formula & space group & case & functional & remark & result & experimental value \\
\hline
L12-ordered AgAu$_3$(111) slab & - & 4.7 Å slab & r²SCAN & - & γ$_{surf}$ 0.86 J m-2 & - \\
rhombohedral In$_2$O$_3$ & - & - & PET-OMat-S (machine-learned potential) & - & atomic volume 13.3 Å³ per atom & volume 12.61 Å³/atom (diffraction) \\
Ga$_2$O$_3$ (gallium oxide) & R$\bar{3}$, no. 148 & - & DFT-LDA & - & computed energy gap 2.56 eV & Ga2O3 (β, monoclinic): band gap 4.6 eV (direct, approximate) \\
ZrPI & P3m1, no. 156 & - & r2SCAN+D3(BJ)-ATM & - & ε$_∞$ (isotropic average) 9.782; directionally averaged long-wavelength refractive index 3.128 & - \\
ScHfCo$_2$ intermetallic & Fm$\bar{3}$m, no. 225 & (110) facet, 4.4 Å slab & PET-OMat-S (machine-learned potential) & - & γ$_{surf}$ 1.52 J m-2 & - \\
SnPbSTe(11$\bar{2}$0) slab & R3m, no. 160 & 6.5 Å slab & PET-MAD-S 1.6 (machine-learned potential) & - & γ$_{surf}$ 0.41 J m-2 & - \\
Nb6AlGa & Pm-3 & - & MS2 & doubtful: it includes the strain energy of another functional's geometry & mixing enthalpy with respect to Pm$\bar{3}$n Nb$_3$Al and Pm$\bar{3}$n Nb$_3$Ga -2.367 meV per atom & - \\
Ge2TeSe & R3m & I substituting for Te (site 2 of 2), 1 in 8 & GGA-PBEsol & - & substitution energy 0.39 eV & - \\
Ga$_2$PAs & Pm, no. 6 & S substitutional on As ($\mathrm{S_{As}}$) (site 1 of 3), 1/6 substitution & r²SCAN & doubtful & substitution energy 0.52 eV & - \\
Zr$_6$CN$_5$ & C2/m, no. 12 & - & r²SCAN & - & avg. distance from Zr to its 6 NNs 2.305 Å & - \\
TaGe$_2$ (tantalum germanide) & Fddd, no. 70 & (001) facet, 8.9 Å slab & GGA-PBE & - & vacuum work function 4.29 eV & - \\
orthorhombic CuSe$_2$(100) slab & - & 15.0 Å slab & GGA-PBE & - & electronic DOS in a window of about ±0.2 eV centered on the Fermi energy 0.446 states/eV per atom & - \\
WFe2Al & Fm-3m & (110) surface, 6.2 Å film & vdW-DF & not the ground state & magnetic moment per atom 0.01 μB/atom & - \\
CoNi$_6$ intermetallic & C2/m, no. 12 & (100) facet, 5.0 Å slab & r²SCAN & doubtful: it includes the strain energy of another functional's geometry & γ$_{surf}$ 2.47 J m-2 & - \\
GaAlSb$_2$ (gallium aluminum antimonide) & R3m, no. 160 & (11$\bar{2}$0) facet, 6.5 Å slab & GGA-PBEsol & - & average nearest-neighbor distance 2.651 Å; film thickness measured between the outermost atomic centers 4.890 Å; shortest nearest-neighbor distance 2.637 Å & - \\
SnPb$_4$MgSe$_5$S & Pm, no. 6 & - & DFT-LDA & - & computed energy gap 0.00 eV & - \\